With mBEEF, we obtain for CoNi3Se4 in P-43m a N(E) within ~0.2 eV of E_F of 0.623 states/eV per atom, a spin polarization near the Fermi level of 45.41 % and a maximum local spin moment of 1.495 μ_B. Calculations on MAX-phase GaV2C with HSEsol yield a N(E) within ~0.2 eV of E_F of 0.406 states/eV per atom. Calculations on Zr2Ni3Cu3 in R32 with PBEsol yield a N(E) within ~0.2 eV of E_F of 0.432 states/eV per atom. With rMS-RPBEl, we obtain for Mn2TiSe6 in P-3m1 (external pressure of 2 GPa) a N(E) within ~0.2 eV of E_F of 0.309 states/eV per atom, a spin polarization near the Fermi level of 39.50 % and a maximum local spin moment of 3.191 μ_B. With HISS, we obtain for NiCo2Mo3Si3 in P3m1 a N(E) within ~0.2 eV of E_F of 0.439 states/eV per atom. Experiment gives Ni (Fm-3m) an ordered moment of 0.6 μB (for Ni, reduced to saturation at 0 K). Calculations on nickel (Ni) in Pm-3n with r2SCAN yield a N(E) within ~0.2 eV of E_F of 1.984 states/eV per atom, a spin polarization near the Fermi level of -86.41 % and a maximum local spin moment of 0.723 μ_B. With SG4, we obtain for Cd3Au2Y3 in P-62m (remark: doubtful) a N(E) within ~0.2 eV of E_F of 0.813 states/eV per atom. With r2SCAN+D3(BJ), we obtain for AgAuBr5 in C2/m (+0.8% (100) biaxial strain) a N(E) within ~0.2 eV of E_F of 0.337 states/eV per atom, a total energy per atom referenced to zero strain of 0.732 meV per atom and a mean biaxial stress (tension positive) of 0.439 GPa. Calculations on In3Co3Pd2 in P-62m with PBEsol yield a N(E) within ~0.2 eV of E_F of 1.018 states/eV per atom, a spin polarization near the Fermi level of -72.50 % and a maximum local spin moment of 1.294 μ_B. Calculations on ZnRu4Ni2Hf in Amm2 with PBEsol yield a N(E) within ~0.2 eV of E_F of 0.921 states/eV per atom. Calculations on MoCrW2 in P4/mmm with r2SCAN yield a N(E) within ~0.2 eV of E_F of 0.480 states/eV per atom and an average v_F of 5.470 10⁵ m/s. Calculations on Cu2AgNi in P2/m (+2% (100) biaxial strain) with LDA yield a N(E) within ~0.2 eV of E_F of 0.495 states/eV per atom, an average v_F of 5.236 10⁵ m/s, a total energy per atom referenced to zero strain of 9.325 meV per atom and a mean biaxial stress (tension positive) of 5.830 GPa. With BLYP, we obtain for ordered CaAl1.5Ga2.5 in Amm2 (+2% (010) biaxial strain) a N(E) within ~0.2 eV of E_F of 0.228 states/eV per atom. Calculations on RhNaF6 in R-3 (-0.5% (0001) biaxial strain) with r2SCAN yield a N(E) within ~0.2 eV of E_F of 0.684 states/eV per atom, a spin polarization near the Fermi level of -100 %, a maximum local spin moment of 1.230 μ_B and a mean biaxial stress (tension positive) of -0.139 GPa. Calculations on TaBaO3 in Pm-3m with HSE06 yield a N(E) within ~0.2 eV of E_F of 0.203 states/eV per atom. With HSE06, we obtain for Sn4NiPd2 in R-3m (+4.5% [1-100] uniaxial strain, lateral dimensions fixed) a N(E) within ~0.2 eV of E_F of 0.310 states/eV per atom, a total energy per atom referenced to zero strain of 17.02 meV per atom and a uniaxial tensile stress (negative in compression) of 5.728 GPa.